Calculated properties

Within evGW0@r2SCAN, Sr2InSbO6 [C2/m] is found to have a calculated band gap of 4.05 eV. As measured, Sr2InSbO6 (P21/c) has a band gap of 4.2 eV (powder, diffuse reflectance). Within DD-r2SCANH, InGaY2N4 [R3m] is found to have a calculated band gap of 1.96 eV. Within MS-PBEl, W2Ta2Si7Ge [I4mm] is found to have a calculated band gap of 0.00 eV. AlB2-type CrB2 [P6/mmm] (+2.25% biaxial strain in the (11-20) plane, other dimensions held) was studied in SOGGA, where its calculated band gap equals 0.00 eV. In the lab, unstrained CrB2 (P6/mmm) shows a band gap of 0 eV (a metal, no gap).